Calculations on Np₂Pt₂Sn [P4/mbm, #127] with MACE-MPA-0 (machine-learned potential) yield a heat of formation of -0.51 eV per atom.

With DFT-PBEsol, we obtain for Li₂BaPH [Cmcm, #63] a heat of formation of -0.78 eV per atom.

Calculations on hafnium diselenide [P6₃/mmc, #194] with MS2 (remark: doubtful: it includes the strain energy of another functional's geometry) yield a heat of formation of -1.20 eV per atom.

With SevenNet-0 (machine-learned potential), we obtain for cesium hexafluoroiodate(V) [R-3m, #166] a heat of formation of -1.91 eV per atom.

Calculations on BST50 [R3m, #160] with DFT-HSE06 (remark: doubtful: it includes the strain energy of another functional's geometry) yield a heat of formation of -3.29 eV per atom.

With MS2, we obtain for Cu₂C₂N₂TeSe [P3m1, #156] (remark: doubtful: it includes the strain energy of another functional's geometry) a heat of formation of 0.42 eV per atom.

With RPA@r²SCAN, we obtain for Ti7Mo6 [R-3m] a heat of formation of 0.04 eV per atom.

With DFT-PBEsol, we obtain for Ba2Ni3PtP8 [P-4m2] a heat of formation of -0.75 eV per atom.

With rev-vdW-DF2, we obtain for Li₃AgI₄ [Amm2, #38] (remark: doubtful: it includes the strain energy of another functional's geometry) a heat of formation of -1.21 eV per atom.

With DFT-PBEsol, we obtain for Pd₂Ga [I4/mcm, #140] a heat of formation of -0.52 eV per atom. As measured, Pd2Ga (Pnma) has a formation enthalpy of -193 kJ/mol (give or take 0.021, by high-temperature direct synthesis calorimetry).

Calculations on W₃Pt [Pm-3n, #223] with DFT-HSE06 yield a heat of formation of 0.07 eV per atom.

Calculations on YCuO3 [Pbcm] with MACE-MPA-0 (machine-learned potential) yield a heat of formation of -2.20 eV per atom.

With SG4, we obtain for Ca₄Pd₃PtZn₂ [C2, #5] a heat of formation of -0.65 eV per atom.

Calculations on NiCo2Ir2ZnGa2 [P4mm] with rVV10 (remark: doubtful: it includes the strain energy of another functional's geometry) yield a heat of formation of -0.15 eV per atom.

With DFT-r2SCAN, we obtain for Ba3LiMg4 [P4/mmm] a heat of formation of 0.00 eV per atom.

Calculations on Pd₂Co₃Pt₂Ni [I-4m2, #119] with DFT-r2SCAN yield a heat of formation of -0.07 eV per atom.

With r²SCAN+rVV10, we obtain for Pt₁₀GaPb [Pmmm, #47] a heat of formation of -0.16 eV per atom.

Calculations on TiTa2VC3 [R3m] with PET-OMat-S (machine-learned potential) yield a heat of formation of -0.64 eV per atom.

With r²SCAN+rVV10, we obtain for VRhPtPd [P4mm, #99] (remark: doubtful: it includes the strain energy of another functional's geometry) a heat of formation of -0.37 eV per atom.

With r²SCAN+rVV10, we obtain for IrNi3Ag6Al2 [P3m1] a heat of formation of 0.16 eV per atom.

With MACE-MPA-0 (machine-learned potential), we obtain for WCo8 [I4/mmm] a heat of formation of 0.04 eV per atom.

Calculations on HfTiTa₂Se₂Te₆ [P1, #1] with PET-OMat-S (machine-learned potential) (remark: doubtful: it includes the strain energy of another functional's geometry) yield a heat of formation of -0.65 eV per atom.

With rMS-RPBEl, we obtain for TaAsSe [P4/nmm, #129] (remark: doubtful: it includes the strain energy of another functional's geometry) a heat of formation of -0.14 eV per atom.

With SevenNet-0 (machine-learned potential), we obtain for Zr₃TaNb₈ [R3m, #160] a heat of formation of 0.19 eV per atom.